Simulation summary

compound & space group & system & functional & remark & result & lab value \\
\hline
NbSb₂O₆ & Pbca & at the lattice parameters of NbBi₂O₆ & DFT-PBEsol & - & electronic DOS in a window of about ±0.4 eV centered on the Fermi energy 0.301 states/eV per atom & - \\
GaS & R3̄m & - & r²SCAN+D4 & - & atomic volume 21.8 Å^3/atom & GaS (P63/mmc): volume = 21.57 Å³/atom (diffraction) \\
Eu₅NiPb₃ & P6₃/mcm & - & PBE+U & - & calculated lowest unoccupied minus highest occupied band energy on the Brillouin-zone sampling grid (can exceed the band gap, 0 if smaller than 0.1 eV) 0.00 eV & - \\
IrNiSi₄ & R3̄m & - & DFT-PBEsol & - & atomic volume 14.2 Å^3/atom & - \\
Mg₆As₂BiSb & Ama2 & - & SevenNet-l3i5 (machine-learned potential) & - & atomic volume 27.5 Å^3/atom & - \\
Sr2CuO3 & Immm & +0.75% uniaxial strain along [010] & SevenNet-0 (machine-learned potential) & - & atomic volume 15.0 Å^3/atom & unstrained Sr2CuO3 (Immm): volume = 14.54 Å³/atom (diffraction) \\
AgCu₂Sn & Amm2 & (100) in-plane biaxial strain of +1% & SevenNet-0 (machine-learned potential) & - & atomic volume 16.3 Å^3/atom & - \\
AlGa₃B₄N₄P₄ & P6̄m2 & (0001) in-plane biaxial strain of +3% & PBE+D3 & doubtful: the gap is so narrow that the bands may be inverted & harmonic mean of the directional hole effective masses 1.131 mₑ & - \\
Ba₂SrSn₃O₉ & P4/mmm & (001) in-plane biaxial strain of +3% & DFT-PBEsol & - & calculated energy gap 0.45 eV & - \\
MgB₂Br₈ & P3̄m1 & at p = 4 GPa & PBE+D3(BJ) & - & crystallographic density D_x 4.525 g/cm³; average nearest-neighbour interatomic distance 2.055 Å; shortest center-to-vertex distance in the Br coordination polyhedron 1.937 Å; longest Br bond length in the first coordination shell 2.040 Å; ΔV/V -24.47 % & - \\
CdZnTe₂ & R3m & (0001) in-plane biaxial strain of -1% & DFT-PBE & - & harmonic mean of the directional hole effective masses 0.159 mₑ; E_strain 1.617 meV per atom; average in-plane stress (σ_xx + σ_yy)/2 (tensile > 0) -0.776 GPa & - \\
SrAl2HfO6 & P4/mmm & at 3 GPa & DFT (r2SCAN) & - & electron effective mass 0.61 mₑ & - \\
SiSe2 & C2 & +2% biaxial strain in the (001) plane & DFT-PBEsol & - & longest Si bond length in the first coordination shell 2.336 Å; strain perpendicular to the (001) plane -0.874 % & - \\
TiSi₂C₃ & I4̄m2 & (001) in-plane biaxial strain of +2% & DFT-PBE & - & E_strain 9.093 meV per atom; average in-plane stress (σ_xx + σ_yy)/2 (tensile > 0) 6.221 GPa & - \\
Sc₂CS & R3m & - & DFT-PBE & - & atomic volume 20.0 Å^3/atom & - \\
MgTiO₃ & Pm3̄m & - & DFT (r2SCAN) & - & electron effective mass 0.52 mₑ & - \\